Calculated properties

When ordered Sn0.5Si0.5O2 (P2) is calculated with PBE+D3, the theoretical E_gap is 2.60 eV.
Experimentally, unstrained Te1 Zn1 (F-43m) has a band gap of 2.2 eV (approximate). We ran HSE06@PBE on Te1 Zn1 (F-43m) (+1% (001) biaxial strain) and found that its theoretical E_gap is 1.82 eV.
Experiment gives unstrained BN (hexagonal, P63/mmc) a band gap of 6.4 eV (approximate). We ran non-SCC DFTB (tight binding) on w-BN (P63mc) (-3% axial strain in the [11-20] direction) and found that its theoretical E_gap is 8.54 eV.
When Si4 Ta1 W1 (Cmmm) (-1.5% axial strain in the [001] direction) is calculated with LDA, the theoretical E_gap is 0.00 eV.
When a 2D form of Sb2 Sn1 Te4 (biaxial strain ε∥ = +0.75%) is calculated with GLLB-SC, the theoretical E_gap is 1.05 eV.
We ran PBE0@PBE on O9 Te1 W2 (Cmmm) and found that its theoretical E_gap is 2.87 eV.
We ran PBE on Mg1 Mn1 Te2 (P-4m2) (remark: not the ground state) and found that its theoretical E_gap is 0.65 eV.
We ran HSE06 on inverse perovskite Ti3AlN (under uniaxial strain of +3% in the [110] direction, other dimensions fixed) and found that its theoretical E_gap is 0.00 eV.
When unstrained GaP0.5As0.5 (alloy, F-43m) is measured, the band gap is 2.05 eV. We ran HSE06@PBE on CuPt-ordered GaP0.5As0.5 (R3m) (+1.5% axial strain in the [0001] direction) and found that its theoretical E_gap is 1.35 eV.
When Na1 P1 Se1 Te1 (P3m1) (external pressure of 1.5 GPa) is calculated with HSE06@PBE, the theoretical E_gap is 0.25 eV.
When F6 Mg1 Pb1 (P4/mmm) (external pressure of 6 GPa) is calculated with PBEsol, the theoretical E_gap is 0.00 eV.
When Ir2 Li1 Na1 O4 (P2/m) is calculated with r²SCAN, the theoretical E_gap is 1.74 eV.
When In3Ga4As7 (R3m) is calculated with PBEsol, the theoretical E_gap is 0.00 eV.
In experiments on CdS (P63mc), the band gap is 2.42 eV (bulk). We ran HSE06@PBE on wurtzite CdS (P63mc) and found that its theoretical E_gap is 2.13 eV.
When Al4N3P (P-6m2) is calculated with GW (G0W0 from PBE), the theoretical E_gap is 2.08 eV.
When C4 N4 Nb7 Ta1 (C2) is calculated with PBEsol, the theoretical E_gap is 0.00 eV.
When Ni3O4 spinel (external pressure of 8 GPa) is calculated with rev-vdW-DF2, the theoretical E_gap is 0.00 eV.
We ran LDA on BaSrNb2O6 (P4/mmm) and found that its theoretical E_gap is 0.00 eV.
When Ge2 Sb1 Sc1 Te5 (P3m1) is calculated with rev-vdW-DF2, the theoretical E_gap is 0.40 eV.
We ran HSE06@PBE on HfZrO4 (Pc) and found that its theoretical E_gap is 5.67 eV.
When Al2 C4 Ta3 Ti3 (P-3m1) (-0.8% (11-20) biaxial strain) is calculated with PBEsol, the theoretical E_gap is 0.00 eV.
As measured, unstrained ZnSiAs2 (I-42d) has a band gap of 1.7 eV. When chalcopyrite ZnSiAs2 (I-42d) (-1% biaxial strain in the (001) plane) is calculated with r²SCAN, the theoretical E_gap is 1.45 eV.
When O2 Ti1 (anatase, I41/amd) at ambient pressure is measured, the band gap is 3.2 eV. When O2 Ti1 (P42/nmc) (external pressure of 8 GPa) is calculated with GW (G0W0 from PBEsol), the theoretical E_gap is 3.82 eV.
We ran rev-vdW-DF2 on wurtzite SnC and found that its theoretical E_gap is 0.81 eV.